DFT results

1. cubic antiperovskite Na3OCl: PBEsol+D3(BJ) volume 17 Å³ per atom; vs experimental value: volume = 18.18 Å³/atom (diffraction)
2. PtSn3S8 in R-3m, No. 166: PET-OMAD-S (machine-learned potential) enthalpy of formation -0.4 eV/atom
3. HfTaSi in Ima2: GGA-PBE D(E) averaged from about 0.2 eV below to about 0.2 eV above EF 0.533 states/eV per atom
4. ReTi3S8 in P-6m2, No. 187, constrained to the Mo3ReS8 lattice: PBE+D3(BJ) net magnetic moment μ 0.0 μB per atom
5. LT-PtTiGe, under biaxial strain of -0.8% in the (001) plane: GGA-PBEsol lowest optical phonon frequency at Γ (imaginary shown as negative) 198.6 cm^-1
6. NbTa2VC4 in Pmm2, No. 25: LDA (remark: doubtful: the average over energy may be far from the value at the Fermi level itself, and can even change the other way) D(E) averaged from about 0.2 eV below to about 0.2 eV above EF 0.398 states/eV per atom
7. Zn3SeTe2 in P3m1, No. 156: Stillinger-Weber (force field) elastic stiffness coefficient c44 25.23 GPa, Poisson's ratio (Hill) 0.321, polycrystalline longitudinal elastic wave velocity vl 4.397 km/s, shear sound speed (polycrystalline) 2.259 km/s, elastic Debye temperature θD 252.7 K
8. Pd2Ge in Pnma, No. 62: PET-OMat-S (machine-learned potential) volume 16 Å³ per atom
9. simple cubic As: SCAN (remark: doubtful) D(E) averaged from about 0.2 eV below to about 0.2 eV above EF 0.410 states/eV per atom
10. ZrS2, sheet, -0.75% uniaxial strain along a shortest lattice vector: WC lowest optical phonon frequency at Γ (imaginary shown as negative) 153.1 cm^-1
11. TiSiC2 in P3m1, No. 156: revTPSS (remark: doubtful) electron effective mass m* 1.01 m_e
12. Al2InSb3 in P3m1, No. 156, under uniaxial strain of -0.5% in the [0001] direction: GGA-PBEsol (remark: without LO-TO splitting) highest-frequency Γ mode without LO–TO splitting 319 cm^-1
13. InGaSe2, sheet, -0.75% biaxial strain in its plane: PET-MAD-S 1.6+D3(BJ) (machine-learned potential) strain energy 0.980 meV/atom, avg. in-plane σ2D (tension > 0) -0.656 N/m
14. ZrSn2SiO6 in Amm2, No. 38: GGA-PBE electron effective mass m* 0.35 m_e
15. Y2O3 in P6/mmm: revPBE volume 19 Å³ per atom; vs experimental value: Y2O3 (Ia-3): volume = 14.90 Å³/atom (295 K, diffraction)
16. MoIrO5 in Amm2, No. 38, under biaxial strain of -0.8% in the (001) plane: r²SCAN computed bandgap 0.0 eV